First-principles data

Within r2SCANh, trigonal RbMgBiCl6 (P312) is found to have a calculated maximum gap around the Fermi energy of 5.002 eV and a calculated E_gap (HOMO-LUMO) of 5.002 eV.

Within MS-PBEl, the (0001) face of rhombohedral Co2Se3 (R-3c) (d_slab = 7.7 Å) is found to have an electronic density of states near the Fermi level (within about 0.4 eV) of 0.366 states/eV per atom.

Mn substituting for Ni in Ni2SiO4 (Fd-3m) (1 in 8) was studied in r2SCAN+rVV10, where its cell spin magnetic moment equals 19 Bohr magnetons and its highest spin magnetic moment among all atomic sites equals 4.316 Bohr magnetons.

The (100) face of tetragonal Lu2Cu2In (P4/mbm) (d_slab = 10.9 Å) was studied in DFT (r2SCAN), where its work function equals 3.36 eV.

The (100) face of monoclinic YFeF6 (C2/m) (d_slab = 7.9 Å) was studied in hybrid DFT (HSE06) (remark: doubtful: it includes the strain energy of another functional's geometry), where its surface formation energy equals 0.97 J m⁻².

Within hybrid DFT (HSE06), cubic Ba2UMnO6 (Fm-3m) is found to have a calculated E_gap (HOMO-LUMO) of 1.805 eV and a highest spin magnetic moment among all atomic sites of 4.447 Bohr magnetons.

An As substitutional on Se (site 3 of 4) in monoclinic Hf2ZrSnSe8 (P2/m) (substituted fraction x = 1/16) was studied in r2SCAN+D3(BJ)-ATM, where its energy of substitution equals 1.85 eV.

Within r2SCAN+rVV10+SOC, the (001) face of monoclinic V2Mo5 (C2/m) (d_slab = 20.4 Å) is found to have an electronic density of states near the Fermi level (within about 0.2 eV) of 0.605 states/eV per atom.

Within r2SCAN+D4, the (10-10) face of trigonal Sr2CaO3 (P-3m1) (d_slab = 6.1 Å) is found to have an electron affinity of 1.83 eV.

tetragonal Pt2Al (I4/mmm) was studied in rMS-RPBEl, where its electronic density of states near the Fermi level (within about 0.4 eV) equals 0.360 states/eV per atom.

monoclinic Ba3Pb5Si4O16 (Pm) was studied in MACE-MPA-0 (machine-learned potential) (remark: doubtful: the cell and its end members may not have kept one structure), where its energy relative to the composition-weighted average of Ba2SiO4 and Pb2SiO4 in their Pnma forms equals -12.79 meV atom⁻¹.

cubic TiVCoAl (F-43m) was studied in DFT (r2SCAN), where its net magnetization equals 0.75 μB per atom.

Within vdW-DF3-opt1, the (010) face of monoclinic La5YAs6 (C2/m) (d_slab = 19.3 Å) (remark: doubtful: it includes the strain energy of another functional's geometry) is found to have a surface formation energy of 1.30 J m⁻².

Within DFT-PBEsol, a Zr substitutional on Sc (site 2 of 2) in trigonal ScInGaN3 (P3m1) (substituted fraction x = 1/6) (remark: doubtful) is found to have a cell spin magnetic moment of 0.171 Bohr magnetons and a highest spin magnetic moment among all atomic sites of 0.013 Bohr magnetons.

hexagonal RbNiBr3 (P63/mmc) was studied in DFT-PBEsol (remark: not the ground state), where its net magnetization equals 0.40 μB per atom.

Within DFT-PBEsol, the (001) face of NaCl-type NaH (d_slab = 14.3 Å) is found to have a calculated energy gap of 3.23 eV.

A neutral Ge-on-Si antisite (site 1 of 3) in monoclinic GeSi5 (P2/c) (48-atom simulation cell, Ge-rich chemical potentials) was studied in PET-OMat-S (machine-learned potential), where its formation energy E_f equals 0.05 eV.

A neutral Zr vacancy (14-fold site) in cubic Zr4O (Pm-3m) (40-atom supercell) was studied in DFT (r2SCAN), where its electronic density of states near the Fermi level (within about 0.4 eV) equals 0.793 states/eV per atom.

triclinic In3GaTe3S (P1) was studied in DFT-PBEsol, where its mean atomic volume equals 26.1 Å^3/atom.

Within DFT (r2SCAN), a neutral Sn vacancy (4-fold site) in tetragonal Sr2Rh4Sn3Sb (P-4m2) (30-atom supercell) is found to have an electronic density of states near the Fermi level (within about 0.4 eV) of 0.559 states/eV per atom.

A neutral Th vacancy in Rb2ThCl2I4 (C2/m) (36-atom cell, from the pure elements) was studied in hybrid DFT (HSE06), where its formation energy E_f equals 9.95 eV.

A 2D form of hexagonal ZnIn2S4 (P63mc) (2L) was studied in hybrid DFT (HSE06) (remark: doubtful: the k-points may have missed a band edge, or a crossing of bands), where its VBM depth below vacuum equals 7.26 eV.

FeNi14Si (P4/mmm) was studied in PBEsol+DMFT, where its highest long-lived on-site d-electron moment in the paramagnetic (PM) phase equals 2.582 Bohr magnetons and its max. d-shell μ_inst equals 2.810 Bohr magnetons.

The (11-20) face of rhombohedral FrLuS2 (R-3m) (d_slab = 4.0 Å) was studied in DFT (r2SCAN), where its VBM depth below vacuum equals 5.13 eV.

A Hf substitutional on Ta (site 1 of 4) in triclinic Ta8Nb2C5 (P-1) (substituted fraction x = 1/16) was studied in DFT (r2SCAN), where its a equals 3.122 Å, its unit-cell parameter b equals 7.348 Å, its c-axis lattice parameter equals 9.632 Å, its average bond length at the dopant site (3 nearest neighbors) equals 2.253 Å and its change in average atomic volume equals 0.785 %.

Within DFT (r2SCAN), wurtzite AlSb (P63mc) is found to have a mean atomic volume of 29.6 Å^3/atom. As measured, AlSb (F-43m) has a volume of 28.86 Å³/atom (diffraction).

Within HSE12s+SOC, a (110)-oriented film of ScPt2In (thickness ~7 Å, Al replacing the outermost In atoms) (remark: doubtful) is found to have an electronic density of states near the Fermi level (within about 0.2 eV) of 0.319 states/eV per atom.

A neutral S vacancy (6-fold site) in a sheet of Sb2STe2 (40-atom cell) was studied in hybrid DFT (HSE06) (remark: doubtful: the cells may differ in a second way, such as a distortion that only some of them made, so their differences needn't come from the stated change), where its displacement d_max of the most displaced host atom equals 1.031 Å.

A Ga substitutional on Ge in rhombohedral Zn2GeO4 (R-3) (substituted fraction x = 1/6) was studied in DFT-PBEsol, where its energy of substitution equals 1.90 eV.

The (101) surface of Co4Zn (I4/m) (8.9 Å film) was studied in HISS (remark: doubtful: the cells may be in different spin or electronic states, so their differences needn't come from the stated change), where its electronic density of states near the Fermi level (within about 0.2 eV) equals 0.143 states/eV per atom, its spin polarization around the Fermi energy equals 85.22 % and its highest spin magnetic moment among all atomic sites equals 2.183 Bohr magnetons.

The (111) face of cubic Cs2PoI6 (Fm-3m) (d_slab = 13.5 Å) was studied in DFT-PBEsol, where its electron affinity equals 4.22 eV.

A Cd substitutional on Li in monoclinic LiLaC2N4 (P21/m) (substituted fraction x = 1/4) was studied in DFT (r2SCAN) (remark: doubtful: the moment doesn't fit the electron count, so bands are partly filled on this k-mesh), where its cell spin magnetic moment equals 0.556 Bohr magnetons and its highest spin magnetic moment among all atomic sites equals 0.061 Bohr magnetons.